Calculated properties

* K4IrO4 [C2/m], Cl substituting for O, 1 in 16: hybrid DFT (HSE06) a 9.293 Å, lattice constant b 6.401 Å, cell parameter along the c axis 6.253 Å, average distance from the impurity site to its closest neighbour 2.522 Å, change in cell volume per atom 2.548 %
* MgMnSi [P4/nmm], (100) surface plane, 3.8 Å film: DFT (PBEsol) magnetic moment 0.95 μB/atom
* Hf2Pt2S3Se5 [Cm]: PET-OMat-S+D3(BJ) (machine-learned potential) bulk modulus K 41 GPa
* Sr$_2$IrRh$_4$Sb$_3$ [P$\bar{4}$m2], neutral vacancy on the Sb sublattice (5-fold site), 30-atom cell, from the pure elements: PET-MAD-S 1.6 (machine-learned potential) formation enthalpy 3.32 eV
* YHfP$_2$ [R$\bar{3}$m], (11$\bar{2}$0) surface plane, 5.7 Å film: mBEEF work function 3.86 eV
* BaGa [P63/mmc], neutral Ga vacancy, 24-atom cell, Ba-rich: optB88-vdW (remark: doubtful: it includes the strain energy of another functional's geometry) formation enthalpy -0.17 eV
* MgAl$_2$Se$_4$ [P$\bar{4}$2m], neutral Al on the Mg site, 28-atom cell, from the pure elements: hybrid DFT (HSE06) (remark: doubtful: it includes the strain energy of another functional's geometry) formation enthalpy 2.66 eV
* In$_3$GaP$_4$ [I$\bar{4}$2m], (100) surface plane, 8.7 Å film: hybrid DFT (HSE06) calculated bandgap 1.63 eV; vs experiment: In0.75Ga0.25P (P63mc): band gap 1.6 eV (nanostructure, 10 K, photoluminescence assigned to band-to-band emission)
* Mo$_4$Al$_3$ [I4/mmm], Pb on the Al site (next to 8 Al and 6 Mo), 1 in 15: PET-OMAD-S (machine-learned potential) substitution energy E$_{sub}$ 2.07 eV
* CaSiN$_2$ [I$\bar{4}$2d], (110) surface plane, 9.2 Å film: hybrid DFT (HSE06) E$_{vac}$ − E$_{CBM}$ 1.29 eV
* Ta$_6$Ir$_5$Ru$_3$Al$_2$ [I4mm]: PET-OMat-S (machine-learned potential) Voigt–Reuss–Hill shear modulus 89.79 GPa, Hill-averaged Young's modulus 239.9 GPa, ω$_{max}$(Γ) of the simulation cell 346.9 cm-1, Poisson's ratio (Hill) 0.336, aggregate compressional wave velocity V$_P$ 4.754 km s⁻¹, v$_t$ (polycrystal) 2.363 km s⁻¹
* GaAl$_5$ [P$\bar{6}$m2], (11$\bar{2}$0) surface plane, 4.3 Å film: HISS+SOC (remark: doubtful) near-Fermi-level density of states (DOS, window half-width ≈ 0.2 eV) 0.339 states/eV per atom
* SnPtS4 [P-3m1], neutral Sn interstitial, 36-atom cell, from the pure elements: PET-OMat-S+D3(BJ) (machine-learned potential) formation enthalpy 0.78 eV
* ScRh$_2$NiB [P4/mmm]: SG4 near-Fermi-level density of states (DOS, window half-width ≈ 0.4 eV) 0.183 states/eV per atom
* Hf$_4$NbN$_5$ [I4/m]: DFT (PBEsol) ΔH$_f$ -1.75 eV/atom
* Ti$_4$N$_3$ [R$\bar{3}$m]: DFT (r2SCAN) average volume per atom 10.7 A^3/atom